Simulation summary

[DFT (r2SCAN)] Sn2Pb2SeTe3 (space group Cmmm): atomic volume = 32.4 A^3/atom
[DFT (PBEsol)] Ir4Ni3Ga (space group I4/mmm): atomic volume = 12.7 A^3/atom
[DFT (PBEsol)] Cd2Ca6N (space group Fm-3m, no. 225), -1% (111) biaxial strain: atomic volume = 27.2 A^3/atom
[DFT (r2SCAN)] AlNiPdHf (space group P-6m2, no. 187): atomic volume = 15.5 A^3/atom
[rev-vdW-DF2] MoRe2Te6 (space group C2/m, no. 12), at 8 GPa: atomic volume = 21.9 A^3/atom
[DFT (PBEsol)] Nb2Ni (space group Fmmm), Fmm2 order: atomic volume = 15.1 A^3/atom
[DFT (r2SCAN)] Sn6AgNi2 (space group C2/m, no. 12): atomic volume = 21.6 A^3/atom
[rVV10] Ni2IrPdGe2 (space group P-6m2, no. 187): atomic volume = 14.1 A^3/atom
[DFT (r2SCAN)] In2AlSe4 (space group I-4): atomic volume = 29.3 A^3/atom
[DFT (r2SCAN)] Pt3AgMgSi (space group R3m, no. 160): atomic volume = 16.0 A^3/atom
[MACE-MPA-0 (machine-learned potential)] Ti4CoAu8Al3 (space group P4/mmm), at 8 GPa: atomic volume = 15.6 A^3/atom
[DFT (r2SCAN)] AlTi4CN2 (space group P-6m2, no. 187): atomic volume = 11.6 A^3/atom
[DFT-LDA] HgSn2S3 (space group I4/mmm, no. 139): atomic volume = 21.7 A^3/atom
[DFT (r2SCAN)] CaSrBa2P2O (space group Cmcm, no. 63): atomic volume = 27.2 A^3/atom
[hybrid DFT (HSE06)] In2Ni4Au3 (space group C2/m, no. 12), +1% (001) biaxial strain: atomic volume = 15.0 A^3/atom
[DFT (r2SCAN)] Ga2MnMo3C2 (space group P3m1, no. 156): atomic volume = 12.8 A^3/atom
[HISS] LaAu4Al3 (space group P4/mmm): atomic volume = 20.0 A^3/atom
[DFT (r2SCAN)] Li2Ba2PBi (space group P-6m2, no. 187): atomic volume = 29.5 A^3/atom
[DFT (r2SCAN)] CaFeSb2O6 (space group R3) (remark: doubtful: the cell isn't fully relaxed): atomic volume = 13.7 A^3/atom
[DFT (r2SCAN)] AlCdF5 (space group Immm, no. 71): atomic volume = 13.1 A^3/atom
[SCAN] Al2Ru (space group I4/mmm, no. 139), -0.75% (100) biaxial strain: atomic volume = 13.4 A^3/atom
[SevenNet-l3i5+D3(BJ) (machine-learned potential)] CaSiF6 (space group R-3, no. 148), under uniaxial strain of +1% in the [0001] direction: atomic volume = 13.5 A^3/atom
[HSE06+D3] Al2In2STe3 (space group P3m1, no. 156), -1% (0001) biaxial strain: atomic volume = 31.2 A^3/atom
[DFT (PBEsol)] VLaO3 (space group C2/m, no. 12) (remark: doubtful: it relaxed to a cell whose proportions differ from the given one's by over 8%): atomic volume = 11.5 A^3/atom; vs experimental value: VLaO3 (Pnma): volume 12.08 Å³/atom (diffraction)
[SevenNet-0 (machine-learned potential)] Sn2AgNi5 (space group R3m, no. 160), at 2 GPa: atomic volume = 13.9 A^3/atom
[DFT (PBEsol)] CoIrLu2 (space group P4/mmm, no. 123), at 2.5 GPa: atomic volume = 17.2 A^3/atom
[r2SCAN+D3(BJ)] C2H7N3O2 (space group P-1, no. 2), at 4 GPa: atomic volume = 6.8 A^3/atom; vs experimental value: C2H7N3O2 (P-1) at ambient pressure: volume 7.98 Å³/atom (293 K, diffraction)
[SevenNet-l3i5 (machine-learned potential)] NiCo6Ge (space group P-6m2), +1.5% biaxial strain in the (0001) plane: atomic volume = 11.4 A^3/atom
[PET-OMAD-S (machine-learned potential)] BiIn2Au2 (space group P-3m1, no. 164): atomic volume = 24.4 A^3/atom
[r2SCAN+rVV10] Se2S (space group P1, no. 1), -2.4% (001) biaxial strain: atomic volume = 28.4 A^3/atom
[r2SCAN+rVV10] WIr3O8 (space group Immm, no. 71): atomic volume = 10.8 A^3/atom
[DFT (PBEsol)] Zn2Fe3Ho (space group P6/mmm, no. 191): atomic volume = 14.4 A^3/atom